Calculated properties

Task: estimate the r2SCAN result for cubic MoRh3 (Pm-3m, no. 221).
Answer: atomic volume 14 Å^3/atom
As measured, MoRh3 (P63/mmc) has a volume of 14.02 Å³/atom (diffraction).